Computed values

According to PET-OMat-S (machine-learned potential), tetragonal LaCoGe<sub>3</sub> (lanthanum cobalt germanide) in I4mm, no. 107 ((001)-plane biaxial strain: +1%) has a mean atomic volume of 19 Å^3/atom. When unstrained LaCoGe3 (I4mm) is measured, the volume is 18.67 Å³/atom (diffraction).

At the PET-OMAD-S (machine-learned potential) level, orthorhombic V<sub>4</sub>AlB<sub>5</sub> (vanadium aluminum boride) in Amm2, no. 38 shows a mean atomic volume of 9 Å^3/atom.